Computed values

Task: estimate the LDA result for Cs2RbTaO8 (space group I-42m).
Answer: Voigt–Reuss–Hill shear modulus 12.95 GPa, isotropic Young's modulus in the Voigt–Reuss–Hill (VRH) scheme 35.07 GPa, elastic stiffness coefficient c11 83.86 GPa, elastic stiffness coefficient c12 27.87 GPa, elastic stiffness coefficient c13 21.12 GPa and elastic stiffness coefficient c33 58.78 GPa

Task: estimate the r2SCAN result for zinc-blende InP (space group F-43m).
Answer: Voigt–Reuss–Hill shear modulus 34.70 GPa, isotropic Young's modulus in the Voigt–Reuss–Hill (VRH) scheme 89.04 GPa, elastic stiffness coefficient c11 98.29 GPa, elastic stiffness coefficient c12 53.38 GPa, elastic stiffness coefficient c44 46.46 GPa and Poisson's ratio (Voigt–Reuss–Hill average) 0.283
Measurements on InP (F-43m) find a shear modulus of 33 GPa, a Young's modulus of 93.8 GPa (zincblende, isotropic polycrystal average), a C11 of 101.1 GPa, a C12 of 57.6 GPa (single crystal, 298 K), a C44 of 46 GPa (cubic ZnS structure) and a Poisson's ratio of 0.36.

Task: estimate the Stillinger-Weber (force field) result for ZnHg8S3Te6 (space group P31m).
Answer: Voigt–Reuss–Hill shear modulus 17.10 GPa, isotropic Young's modulus in the Voigt–Reuss–Hill (VRH) scheme 46.13 GPa, ω_max(Γ) of the simulation cell 323.3 cm^-1, alloy formation enthalpy from the P3m1 parent compounds Hg3STe2 and Zn3STe2 3.391 meV atom⁻¹, Poisson's ratio (Voigt–Reuss–Hill average) 0.349 and longitudinal wave velocity of the polycrystalline aggregate 3.073 km/s

Task: estimate the PBEsol result for SnGe5N8 (space group Pm).
Answer: Voigt–Reuss–Hill shear modulus 64.90 GPa, isotropic Young's modulus in the Voigt–Reuss–Hill (VRH) scheme 169.3 GPa, ω_max(Γ) of the simulation cell 914.9 cm^-1 and alloy formation enthalpy from the P63/m parent compounds Sn3N4 and Ge3N4 37.66 meV atom⁻¹

Task: estimate the PBEsol result for SnGe2N4 (space group Pm).
Answer: Voigt–Reuss–Hill shear modulus 56.20 GPa, isotropic Young's modulus in the Voigt–Reuss–Hill (VRH) scheme 145.6 GPa, Poisson's ratio (Voigt–Reuss–Hill average) 0.296, Vickers hardness HV from an empirical formula 8.486 GPa, longitudinal wave velocity of the polycrystalline aggregate 5.879 km/s and polycrystalline transverse sound velocity 3.166 km/s

Task: estimate the PBE result for Pb4Se3S (space group Pm-3m).
Answer: Voigt–Reuss–Hill shear modulus 27.21 GPa, isotropic Young's modulus in the Voigt–Reuss–Hill (VRH) scheme 68.62 GPa, alloy formation enthalpy from the Fm-3m parent compounds PbS and PbSe 9.247 meV atom⁻¹, Poisson's ratio (Voigt–Reuss–Hill average) 0.261, longitudinal wave velocity of the polycrystalline aggregate 3.296 km/s and polycrystalline transverse sound velocity 1.874 km/s

Task: estimate the PET-OMAD-S (machine-learned potential) result for BiSb3Se2Te4 (space group Cm).
Answer: Voigt–Reuss–Hill shear modulus 16.76 GPa and isotropic Young's modulus in the Voigt–Reuss–Hill (VRH) scheme 42.57 GPa

Task: estimate the PET-MAD-S 1.6 (machine-learned potential) result for Ag4Na4SeSTe2 (space group I4mm).
Answer: Voigt–Reuss–Hill shear modulus 15.28 GPa, isotropic Young's modulus in the Voigt–Reuss–Hill (VRH) scheme 40.14 GPa, ω_max(Γ) of the simulation cell 195.9 cm^-1, alloy formation enthalpy from the P4mm parent compounds Na2Ag2SeTe and Na2Ag2STe 0.179 meV atom⁻¹, Poisson's ratio (Voigt–Reuss–Hill average) 0.314 and longitudinal wave velocity of the polycrystalline aggregate 3.260 km/s

Task: estimate the SevenNet-l3i5 (machine-learned potential) result for Al2GaInO6 (space group Cm).
Answer: Voigt–Reuss–Hill shear modulus 64.08 GPa, isotropic Young's modulus in the Voigt–Reuss–Hill (VRH) scheme 168.4 GPa, ω_max(Γ) of the simulation cell 721.3 cm^-1, alloy formation enthalpy from the Cm parent compounds GaAlO3 and InAlO3 -35.23 meV atom⁻¹, Poisson's ratio (Voigt–Reuss–Hill average) 0.314 and longitudinal wave velocity of the polycrystalline aggregate 6.893 km/s

Task: estimate the SevenNet-l3i5 (machine-learned potential) result for Al2InScO6 (space group P-3m1).
Answer: Voigt–Reuss–Hill shear modulus 90.54 GPa, isotropic Young's modulus in the Voigt–Reuss–Hill (VRH) scheme 233.7 GPa, elastic stiffness coefficient c11 288.3 GPa, elastic stiffness coefficient c12 144.4 GPa, elastic stiffness coefficient c13 129.2 GPa and elastic stiffness coefficient c33 292.3 GPa

Task: estimate the PET-OMat-S+D3(BJ) (machine-learned potential) result for SnGeS4 (space group P3m1).
Answer: Voigt–Reuss–Hill shear modulus 17.35 GPa, isotropic Young's modulus in the Voigt–Reuss–Hill (VRH) scheme 45.07 GPa, elastic stiffness coefficient c11 133.8 GPa, elastic stiffness coefficient c12 48.82 GPa, elastic stiffness coefficient c13 14.71 GPa and elastic stiffness coefficient c33 25.97 GPa

Q: What does PET-OMAD-S (machine-learned potential) give for Nb2TaCN2 (space group Immm)?
A: The Voigt–Reuss–Hill shear modulus is 151.7 GPa and the isotropic Young's modulus in the Voigt–Reuss–Hill (VRH) scheme is 387.9 GPa.

Q: What does LDA give for CdMgCl4 (space group C2/m)?
A: The Voigt–Reuss–Hill shear modulus is 14.03 GPa and the isotropic Young's modulus in the Voigt–Reuss–Hill (VRH) scheme is 35.98 GPa.

Task: estimate the PET-OMAD-S (machine-learned potential) result for Al3As2Sb (space group Imm2).
Answer: Voigt–Reuss–Hill shear modulus 34.03 GPa and isotropic Young's modulus in the Voigt–Reuss–Hill (VRH) scheme 86.00 GPa

Q: What does PET-MAD-S 1.6 (machine-learned potential) give for HgZnMg2STe3 (space group Pmm2)?
A: The Voigt–Reuss–Hill shear modulus is 16.68 GPa, the isotropic Young's modulus in the Voigt–Reuss–Hill (VRH) scheme is 44.18 GPa, the ω_max(Γ) of the simulation cell is 325.1 cm^-1, the alloy formation enthalpy from the Pmm2 parent compounds Mg2Hg2STe3 and Mg2Zn2STe3 is -1.767 meV atom⁻¹, the Poisson's ratio (Voigt–Reuss–Hill average) is 0.325 and the longitudinal wave velocity of the polycrystalline aggregate is 3.557 km/s.

Q: What does MACE-MPA-0 (machine-learned potential) give for AlZnScO4 (space group R3m)?
A: The Voigt–Reuss–Hill shear modulus is 67.24 GPa, the isotropic Young's modulus in the Voigt–Reuss–Hill (VRH) scheme is 178.4 GPa, the elastic stiffness coefficient c11 is 270.1 GPa, the elastic stiffness coefficient c12 is 125.0 GPa, the elastic stiffness coefficient c13 is 118.9 GPa and the elastic stiffness coefficient c33 is 276.3 GPa.

Task: estimate the SevenNet-0 (machine-learned potential) result for SnSi2Ge3 (space group Imm2).
Answer: Voigt–Reuss–Hill shear modulus 18.80 GPa and isotropic Young's modulus in the Voigt–Reuss–Hill (VRH) scheme 50.74 GPa

Q: What does SevenNet-0+D3(BJ) (machine-learned potential) give for Al2InPAs2 (space group Cm)?
A: The Voigt–Reuss–Hill shear modulus is 28.44 GPa and the isotropic Young's modulus in the Voigt–Reuss–Hill (VRH) scheme is 75.57 GPa.

Q: What does SevenNet-l3i5 (machine-learned potential) give for Li2SbAsO6 (space group R3)?
A: The Voigt–Reuss–Hill shear modulus is 32.03 GPa, the isotropic Young's modulus in the Voigt–Reuss–Hill (VRH) scheme is 84.55 GPa, the ω_max(Γ) of the simulation cell is 659.4 cm^-1, the alloy formation enthalpy from the R-3 parent compounds LiAsO3 and LiSbO3 is 9.572 meV atom⁻¹ and the Poisson's ratio (Voigt–Reuss–Hill average) is 0.320.

Task: estimate the SevenNet-l3i5+D3(BJ) (machine-learned potential) result for CuAlNCl (space group P3m1).
Answer: Voigt–Reuss–Hill shear modulus 46.77 GPa, isotropic Young's modulus in the Voigt–Reuss–Hill (VRH) scheme 125.1 GPa, elastic stiffness coefficient c11 222.7 GPa, elastic stiffness coefficient c12 107.1 GPa, elastic stiffness coefficient c13 68.95 GPa and elastic stiffness coefficient c33 222.6 GPa

Q: What does PBE give for CdZnLi2As2 (space group P-4m2)?
A: The Voigt–Reuss–Hill shear modulus is 34.00 GPa, the isotropic Young's modulus in the Voigt–Reuss–Hill (VRH) scheme is 83.43 GPa, the alloy formation enthalpy from the F-43m parent compounds LiCdAs and LiZnAs is 7.246 meV atom⁻¹, the Poisson's ratio (Voigt–Reuss–Hill average) is 0.227, the longitudinal wave velocity of the polycrystalline aggregate is 4.445 km/s and the polycrystalline transverse sound velocity is 2.641 km/s.

Q: What does r2SCAN give for Ca6Ge2SO (space group C2/m)?
A: The Voigt–Reuss–Hill shear modulus is 24.76 GPa, the isotropic Young's modulus in the Voigt–Reuss–Hill (VRH) scheme is 63.84 GPa, the Poisson's ratio (Voigt–Reuss–Hill average) is 0.289, the longitudinal wave velocity of the polycrystalline aggregate is 5.313 km/s, the polycrystalline transverse sound velocity is 2.895 km/s and the elastic-constant Debye temperature TD is 331.6 K.

Q: What does PET-MAD-S 1.6 (machine-learned potential) give for Nb2TaZrN4 (space group P3m1)?
A: The Voigt–Reuss–Hill shear modulus is 179.9 GPa, the isotropic Young's modulus in the Voigt–Reuss–Hill (VRH) scheme is 433.0 GPa, the elastic stiffness coefficient c11 is 487.4 GPa, the elastic stiffness coefficient c12 is 154.1 GPa, the elastic stiffness coefficient c13 is 90.43 GPa and the elastic stiffness coefficient c33 is 547.4 GPa.

Q: What does PET-OMAD-S (machine-learned potential) give for NbV2Si6 (space group C222)?
A: The Voigt–Reuss–Hill shear modulus is 128.3 GPa, the isotropic Young's modulus in the Voigt–Reuss–Hill (VRH) scheme is 308.0 GPa, the Poisson's ratio (Voigt–Reuss–Hill average) is 0.200, the longitudinal wave velocity of the polycrystalline aggregate is 8.191 km/s, the polycrystalline transverse sound velocity is 5.015 km/s and the elastic-constant Debye temperature TD is 698.6 K.

Task: estimate the MACE-MPA-0 (machine-learned potential) result for ZnMgAl4O8 (space group F-43m).
Answer: Voigt–Reuss–Hill shear modulus 98.86 GPa, isotropic Young's modulus in the Voigt–Reuss–Hill (VRH) scheme 253.1 GPa, ω_max(Γ) of the simulation cell 726.6 cm^-1, alloy formation enthalpy from the Fd-3m parent compounds Al2ZnO4 and Al2MgO4 -3.492 meV atom⁻¹, Poisson's ratio (Voigt–Reuss–Hill average) 0.280 and longitudinal wave velocity of the polycrystalline aggregate 9.033 km/s

Q: What does PBEsol give for zinc blende gallium monoarsenide?
A: The Voigt–Reuss–Hill shear modulus is 42.90 GPa, the isotropic Young's modulus in the Voigt–Reuss–Hill (VRH) scheme is 106.7 GPa, the elastic stiffness coefficient c11 is 108.8 GPa, the elastic stiffness coefficient c12 is 49.30 GPa, the elastic stiffness coefficient c44 is 54.80 GPa and the Poisson's ratio (Voigt–Reuss–Hill average) is 0.243.
Experimentally, GaAs (F-43m) has a shear modulus of 46.6 GPa, a Young's modulus of 116 GPa, a C11 of 118.1 GPa (zincblende, single crystal, pure), a C12 of 53.7 GPa (single crystal, 298 K), a C44 of 59.4 GPa (zincblende, single crystal, pure) and a Poisson's ratio of 0.23.

Q: What does PBE give for Cs2H6SnO6 (space group R-3)?
A: The Voigt–Reuss–Hill shear modulus is 4.75 GPa, the isotropic Young's modulus in the Voigt–Reuss–Hill (VRH) scheme is 13.19 GPa, the elastic stiffness coefficient c11 is 29.39 GPa, the elastic stiffness coefficient c12 is 14.02 GPa, the elastic stiffness coefficient c13 is 17.70 GPa and the elastic stiffness coefficient c33 is 20.58 GPa.

Q: What does MACE-MPA-0 (machine-learned potential) give for Na5InSe4 (space group P21/m)?
A: The Voigt–Reuss–Hill shear modulus is 9.03 GPa, the isotropic Young's modulus in the Voigt–Reuss–Hill (VRH) scheme is 23.62 GPa, the ω_max(Γ) of the simulation cell is 209.4 cm^-1, the Poisson's ratio (Voigt–Reuss–Hill average) is 0.309, the longitudinal wave velocity of the polycrystalline aggregate is 3.122 km/s and the polycrystalline transverse sound velocity is 1.643 km/s.

Task: estimate the MEAM (force field) result for CuCo2 (space group P2/m).
Answer: Voigt–Reuss–Hill shear modulus 79.01 GPa, isotropic Young's modulus in the Voigt–Reuss–Hill (VRH) scheme 207.7 GPa, Poisson's ratio (Voigt–Reuss–Hill average) 0.314, longitudinal wave velocity of the polycrystalline aggregate 5.775 km/s, polycrystalline transverse sound velocity 3.005 km/s and elastic-constant Debye temperature TD 443.8 K

Q: What does GFN1-xTB (tight binding) give for Ga3InN4 (space group P-43m)?
A: The Voigt–Reuss–Hill shear modulus is 45.32 GPa, the isotropic Young's modulus in the Voigt–Reuss–Hill (VRH) scheme is 117.0 GPa, the alloy formation enthalpy from the F-43m parent compounds GaN and InN is -50.90 meV atom⁻¹, the Poisson's ratio (Voigt–Reuss–Hill average) is 0.291, the Vickers hardness HV from an empirical formula is 6.843 GPa and the longitudinal wave velocity of the polycrystalline aggregate is 5.186 km/s.

Q: What does PET-OMAD-S (machine-learned potential) give for copper indium ditelluride (CuInTe2) (space group C2/m)?
A: The Voigt–Reuss–Hill shear modulus is 24.80 GPa, the isotropic Young's modulus in the Voigt–Reuss–Hill (VRH) scheme is 65.65 GPa, the Poisson's ratio (Voigt–Reuss–Hill average) is 0.324, the longitudinal wave velocity of the polycrystalline aggregate is 3.555 km/s, the polycrystalline transverse sound velocity is 1.815 km/s and the elastic-constant Debye temperature TD is 210.2 K.
In experiments on CuInTe2 (I-42d), the longitudinal speed of sound is 3.516 km/s (polycrystal, 295 K, ultrasonic pulse-echo), the transverse speed of sound is 1.85 km/s (at room temperature, by ultrasonic pulse-echo, on a polycrystal) and the Debye temperature is 191.4 K (T to 0 K limit). In experiments on CuInTe2 (chalcopyrite, I-42d), the Young's modulus is 64 GPa (ultrasound). In experiments on CuInTe2 (I-42d), the Poisson's ratio is 0.313.

Task: estimate the PET-OMat-S (machine-learned potential) result for Sn3Zn6La2 (space group P-62m).
Answer: Voigt–Reuss–Hill shear modulus 28.89 GPa, isotropic Young's modulus in the Voigt–Reuss–Hill (VRH) scheme 74.79 GPa, elastic stiffness coefficient c11 101.2 GPa, elastic stiffness coefficient c12 45.10 GPa, elastic stiffness coefficient c13 41.23 GPa and elastic stiffness coefficient c33 89.53 GPa